According to SevenNet-l3i5 (machine-learned potential), CoCu4NiSn2 (space group Amm2, #38) (+1.2% uniaxial strain parallel to [001]) has a V/N of 13.8 Å^3/atom.
According to PBEsol, Bi2Ni3Sn2 (space group C2/m, #12) (+0.75% equibiaxial strain in (001)) has a V/N of 19.1 Å^3/atom.
According to PBE, AlAsGaSb (space group Pmm2, #25) has a V/N of 26.8 Å^3/atom.
According to LDA, FPW (space group P-6m2, #187) (at a pressure of 2 GPa) has a V/N of 13.7 Å^3/atom.
At the PBE level, CNZr2 (space group R-3m, #166) (+1% equibiaxial strain in (0001)) shows a V/N of 12.8 Å^3/atom.
At the PBEsol level, Zn5S4Se (space group I-4m2) (+1.2% biaxial strain in the (001) plane) shows a V/N of 20.0 Å^3/atom.
At the revPBE+D3(BJ) level, CuPt-ordered InGaAs2 (space group R3m) shows a V/N of 26.0 Å^3/atom.
According to PBEsol, Cd5Sn (space group R32) (+2% biaxial strain in the (0001) plane) has a V/N of 22.3 Å^3/atom.
According to r2SCAN, Ru (space group Fm-3m) has a V/N of 13.6 Å^3/atom. When Ru (P63/mmc) is measured, the volume is 13.57 Å³/atom (diffraction).
At the LDA level, RuS2 (space group P-3m1, #164) shows a V/N of 15.6 Å^3/atom. In the lab, RuS2 (Pa-3) shows a volume of 14.72 Å³/atom (diffraction).
At the PBE+D3(BJ) level, MoW3Te8 (space group Pm) (-2.4% uniaxial strain along [100]) (remark: doubtful: the cells may differ in a second way, such as a distortion that only some of them made, so their differences needn't come from the stated change) shows a V/N of 24.4 Å^3/atom.
At the rSCAN level, CaCu5-type Co5La (space group P6/mmm, #191) shows a V/N of 14.6 Å^3/atom. As measured, it has a volume of 14.96 Å³/atom (diffraction).
At the LDA level, PtReS4 (space group P2/m, #10) shows a V/N of 16.7 Å^3/atom.
At the RPBE level, L21 AlNbRu2 shows a V/N of 15.0 Å^3/atom. Experimentally, AlNbRu2 (Fm-3m) has a volume of 14.43 Å³/atom (diffraction).
At the PBEsol level, Co4NiSi10 (space group Immm, #71) (+1.6% equibiaxial strain in (001)) shows a V/N of 12.9 Å^3/atom.
According to PBE, OSYb2 (space group P4/mmm, #123) (-2% equibiaxial strain in (001)) (remark: doubtful) has a V/N of 17.5 Å^3/atom.
At the PBEsol+D3(BJ) level, Pb3STe5Zn3 (space group P3m1, #156) shows a V/N of 33.7 Å^3/atom.
At the r2SCAN level, perovskite BaS3Zr shows a V/N of 24.8 Å^3/atom.
At the rev-vdW-DF2 level, ordered Ge0.4Si0.6C (space group R3m, #160) shows a V/N of 12.0 Å^3/atom.
At the MACE-MPA-0 (machine-learned potential) level, Al3In3N4P2 (space group P3m1, #156) shows a V/N of 16.0 Å^3/atom.
At the PBEsol level, AlCr4CuS8 (space group F-43m, #216) (-1% equibiaxial strain in (111)) shows a V/N of 16.7 Å^3/atom.
According to PBE, B6Co21Ga2 (space group Fm-3m, #225) has a V/N of 9.8 Å^3/atom.
According to LDA, zinc blende Si0.5Ge0.5 (space group F-43m, #216) has a V/N of 20.6 Å^3/atom.
At the PET-MAD-S 1.6+D3(BJ) (machine-learned potential) level, 2H-S2Sn (space group P-3m1, #164) shows a V/N of 22.9 Å^3/atom.